stishovite (silicon dioxide) / r2SCAN / theoretical band gap: 6.51 eV [measured: optical gap 8.75 eV (single crystal, 290 K, optical absorption threshold)]
GaAlN2 (C2/m), on the lattice of ScAlN2 / r2SCAN / static permittivity: 118.0
GeO6Ti2 (C2, No. 5) / RPBE (remark: doubtful) / mean electron mass: 1.80 electron masses
Mo6PtSi (Pm-3, No. 200) / PBEsol / volume: 14.8 Å³ per atom
h-Al2Ti / AM05 / volume: 15.6 Å³ per atom [measured: volume 16.09 Å³/atom (diffraction)]
NbVMoO8 (Cm), +2% uniaxial strain along [001] / TPSS / theoretical band gap: 1.09 eV
Al3BiO6 (R3, No. 146) / SevenNet-0 (machine-learned potential) / bulk modulus: 159 GPa
CO8Si3 (C2/m, No. 12) / SevenNet-l3i5 (machine-learned potential) (remark: doubtful: it relaxed to a cell whose proportions differ from the given one's by over 8%; without LO-TO splitting) / top optical phonon: 1194 cm⁻¹
AlCu2InO4 (P-3m1, No. 164), under biaxial strain of +0.8% in the (0001) plane / PBEsol (remark: doubtful) / hole mass (harmonic mean over directions): 3.131 m_e
Al2CaHfO6 (P4/mmm, No. 123) / HSE06@PBE / theoretical smallest direct gap: 4.814 eV
Al2GaSb3 (P3m1, No. 156), under biaxial strain of +1.6% in the (10-10) plane / PBEsol / theoretical smallest direct gap: 0.310 eV
SnWO5 (I4mm), at 3 GPa / PBE / volume: 18.4 Å³ per atom
V2CO (R-3m) / PBEsol / lattice constant a: 2.925 Å / lattice constant c: 14.59 Å / density: 5.986 g/cm³ / mean distance to the nearest neighbour: 2.033 Å / shortest distance from V to its first shell of neighbours: 1.980 Å / longest distance from V to its first shell of neighbours: 2.192 Å
hcp Ru (P63/mmc) / PBE / bulk modulus: 322 GPa [measured: bulk modulus 320.8 GPa (300 K)]
ScAlO3 perovskite (Pnma) / HSE06 / theoretical band gap: 6.66 eV
Au3Sn (Fm-3m, No. 225) / PBEsol / energy of formation: -0.04 eV per atom
HgPbSe2 (P3m1, No. 156) / PBE+D3 / mean electron mass: 0.17 electron masses
Al2GaO6Y (R32, No. 155) / PBE / mean electron mass: 0.36 electron masses
Rb4FeSbCl12 (P4/mmm), -1% biaxial strain in the (001) plane / PBE / net moment: 0.28 μB per atom
Mg4TeSe3 (R3m), -3% biaxial strain in the (0001) plane / PBE / volume: 27.6 Å³ per atom
AlGa6N7 (C2/m, No. 12) / PBE / mean distance from the Ga site to its 6 nearest neighbours: 2.127 Å
F9Li2Tl3V (Pmc21, No. 26) / PBE+U / largest spin moment on one atom: 0.990 μB
Li2NbO6Ta (I4mm, No. 107) / GW (G0W0@PBE) / theoretical band gap: 3.58 eV
MgO (Fm-3m), -1.5% biaxial strain in the (111) plane / LDA / theoretical band gap: 5.21 eV [measured: unstrained MgO (magnesia, Fm-3m): band gap 7.8 eV]